Simulation summary

We ran DFT-r2SCAN on an Yb$_\text{Pd}^{×}$ center (site 1 of 3) in Yb$_{3}$Pd$_{4}$ (space group R-3) (simulation box of 28 atoms) and found that its DOS within ~0.4 eV of E$_{F}$ is 0.331 states/eV per atom.

When Hg substituting for Ga in Fe2CoGaC (space group P2/m) (1 in 6) is calculated with HSE12s, the DOS within ~0.4 eV of E$_{F}$ is 0.158 states/eV per atom, the spin polarisation in the vicinity of the Fermi level is -18.93 %, the net magnetic moment of the simulation cell (spin only) is 50.31 Bohr magnetons and the maximum local spin moment is 3.236 Bohr magnetons.

When a Sb$_\text{Sn}$ center in Nb$_{6}$FeSn$_{2}$ (space group P31m) (substitution level 1/6) is calculated with DFT-HSE06, the DOS within ~0.4 eV of E$_{F}$ is 0.500 states/eV per atom.

When pentavanadium octasulfide (space group C2/m) is calculated with DFT-HSE06, the DOS within ~0.4 eV of E$_{F}$ is 0.186 states/eV per atom, the spin polarisation in the vicinity of the Fermi level is 60.93 % and the maximum local spin moment is 2.051 Bohr magnetons. In the lab, it shows an ordered moment of 1.5 μB (for V, neutron diffraction).

We ran DFT-PBEsol on W$_{2}$GeSi$_{3}$ (space group Immm) and found that its DOS within ~0.4 eV of E$_{F}$ is 0.164 states/eV per atom.

We ran DFT (LDA) on an In$_\text{B}$ center in dinickel boride (space group I4/mcm) (substitution level 1/8) and found that its DOS within ~0.4 eV of E$_{F}$ is 0.716 states/eV per atom.

We ran DFT-HSE06 on a Hf$_\text{V}$ center in VRu$_{2}$Zn (space group P4/mmm) (doped with 25% hafnium) and found that its DOS within ~0.4 eV of E$_{F}$ is 0.560 states/eV per atom.

When an Ag$_\text{Mo}^{×}$ center (site 3 of 3) in Mo$_{5}$Ag (space group C2/m) (simulation box of 36 atoms) is calculated with DFT (LDA), the DOS within ~0.4 eV of E$_{F}$ is 0.679 states/eV per atom.